Simulation summary

GGA-PBEsol run on BaHgSe2 in R-3m, No. 166 (remark: without LO-TO splitting) finished: maximum zone-center phonon frequency (no LO-TO splitting) = 255 cm⁻¹
GGA-PBE run on NaSrIn3P4 in P-43m, No. 215, +1% (001) biaxial strain finished: strain energy = 1.138 meV/atom, direction-averaged in-plane stress σ_ip (positive for tension) = 0.659 GPa
LDA run on WMo2 in P-3m1, No. 164, +1.2% (0001) biaxial strain finished: N(E) within ~0.2 eV of E_F = 0.590 states/eV per atom, avg. Fermi velocity v_F = 7.197 10⁵ m/s
r²SCAN+D4 run on Ga2NAs in R3m, No. 160 finished: N(E) within ~0.2 eV of E_F = 0.144 states/eV per atom
PET-OMAD-S (machine-learned potential) run on MoN in F-43m finished: energy relative to the P63/mmc phase = 395.7 meV/atom
GGA-PBEsol run on MnPd2Al in Fm-3m, No. 225, cell parameters taken from MnCu2Al finished: net magnetization = 0.96 μB/atom
LDA run on Ta2O5 in C2/m, No. 12, initial symmetry C2/m finished: unit-cell parameter a = 7.074 angstrom, unit-cell parameter b = 7.545 angstrom, lattice constant c = 3.778 angstrom, theoretical density = 7.988 g/cc, average distance from each atom to its closest neighbor = 1.911 angstrom, ∠(a, c) of the conventional cell = 114.3 degrees; vs experiment: Ta2O5 (phase not stated): density 8.2 g/cm³ (printed as specific gravity)
HSE06 run on SnGe3S4 in Pm, No. 6 (remark: doubtful) finished: calculated E_gap = 0.49 eV; vs experiment: Ge0.75Sn0.25S (Pnma): band gap 1.4 eV (nanostructure, diffuse reflectance)
HSE06 run on La2ScAlO6 in R-3, No. 148 finished: calculated smallest direct gap = 6.192 eV
GGA-PBE run on CrBi2S2Te2, sheet, under an in-plane biaxial strain of +4.5% (remark: doubtful) finished: workfunction = 4.33 eV
GGA-PBE run on ZrVCo6 in P63/mmc finished: V/N = 12.1 A^3/atom
PBE+SOC run on KScF4 in I-4m2, No. 119 finished: directional harmonic mean hole mass ⟨1/m_h*⟩⁻¹ = 4.088 m_e
GGA-PBEsol run on TaWN2 in Pmm2, No. 25, (010) biaxial strain, ε_∥ = +1%, ε_⊥ = 0 finished: N(E) within ~0.2 eV of E_F = 0.396 states/eV per atom, avg. Fermi velocity v_F = 5.054 10⁵ m/s, strain energy = 6.033 meV/atom, direction-averaged in-plane stress σ_ip (positive for tension) = 9.207 GPa
EDIP (force field) run on 4H-SiC in P63mc, +2.4% biaxial strain in the (0001) plane finished: wavenumber of the lowest-lying optical phonon at the Brillouin zone centre (negative if imaginary) = 200.3 cm⁻¹
r²SCAN run on D023 TiAl3 finished: N(E) within ~0.2 eV of E_F = 0.316 states/eV per atom
GW (G₀W₀@PBE) run on InS in C2/m, No. 12 finished: calculated smallest direct gap = 2.018 eV; vs experiment: InS (Pnnm): smallest direct gap 2.44 eV (single crystal, 300 K, optical measurements)